InGa4AlP6 (space group Cm)
functional: GFN1-xTB (tight binding)
volume: 23 Å³/atom

KO3Br (space group R3m), -1% equibiaxial strain in (0001)
functional: GGA-PBE
volume: 18 Å³/atom
experiment: unstrained KO3Br (R3m): volume = 16.95 Å³/atom (diffraction)

Sc4YN5 (space group R-3m)
functional: r2SCAN meta-GGA
hole mass (harmonic mean over directions): 0.353 m_e

PtNi5Ge2Si4 (space group Pm), +1.5% equibiaxial strain in (010)
functional: MACE-MPA-0 (machine-learned potential)
energy relative to the unstrained cell: 3.485 meV/atom
mean in-plane stress, positive in tension: 2.836 GPa

rock-salt NaI
functional: r2SCAN+D3(BJ)-ATM
mean electronic relative permittivity: 3.210
long-wavelength refractive index (mean over directions): 1.792
birefringence (extraordinary less ordinary index): 0.000
experiment: electronic permittivity = 2.91 (NaCl type), refractive index = 1.85 (298 K, Tl-activated)

In4GaAs5 (space group R3m)
functional: r2SCAN+rVV10
volume: 27 Å³/atom

Ba3Pb3V4S16 (space group C2/m)
functional: GGA-PBE
mean electron mass: 1.01 m_e

KLaCrO3 (space group Imm2)
functional: GGA-PBEsol
remark: not the ground state
volume: 14 Å³/atom

Ga2Al2SbPAs2 (space group Aem2), -4.5% equibiaxial strain in (010)
functional: WC
volume: 22 Å³/atom

CdGeBr6 (space group R3)
functional: DFT-LDA
mean electron mass: 0.36 m_e

Hf2Nb (space group P-3m1), at 1 GPa
functional: GGA-PBEsol
density of states within about 0.2 eV of the Fermi level: 0.972 states/eV per atom

MgGeN2 (space group R-3m), -1% equibiaxial strain in (0001)
functional: vdW-DF-C09
remark: without LO-TO splitting
top optical phonon: 674 cm-1

MgO (space group Fm-3m)
functional: optB88-vdW
volume: 10 Å³/atom
experiment: volume = 9.28 Å³/atom (77 K, diffraction)

CaTaO3 (space group Pm-3m), at the lattice parameters of SrTaO3
functional: GGA-PBEsol
Poisson's ratio (Hill average): 0.354
longitudinal speed of sound in a polycrystal: 6.132 km/s
transverse speed of sound in a polycrystal: 2.918 km/s
elastic Debye temperature: 415.4 K

ScLaAl2O6 (space group P-3m1)
functional: GW (G₀W₀@PBE)
computed band gap: 5.1 eV

ZrGeSi2O8 (space group Pm)
functional: GGA-PBEsol
mean electron mass: 0.62 m_e

MnFeNi2 (space group Pmmm), +2% biaxial strain in the (001) plane
functional: GGA-PBEsol
volume: 11 Å³/atom

MgZn3O4 (space group Cc), -3% equibiaxial strain in (001)
functional: DFT-LDA
volume: 11 Å³/atom

Ba3B2N4 (space group P212121), +2.4% biaxial strain in the (001) plane, other dimensions held
functional: GGA-PBEsol
mean in-plane stress, positive in tension: 2.959 GPa

SnPtS3Se, sheet
functional: r2SCAN meta-GGA
remark: doubtful
ionization energy: 6.5 eV

Ge4WPbO8 (space group P2/m)
functional: LAK
density of states within about 0.4 eV of the Fermi level: 0.145 states/eV per atom

Cs2O (space group Pnnm)
functional: GGA-PBEsol
energy relative to the R-3m structure: 67.07 meV/atom

AlB5P6 (space group Amm2), at 1 GPa
functional: GFN1-xTB (tight binding)
density of states within about 0.4 eV of the Fermi level: 0.098 states/eV per atom

MnHgSe2 (space group Cm), uniaxially strained by +3% along [001]
functional: r2SCAN+rVV10
net moment: 0.0 μB/atom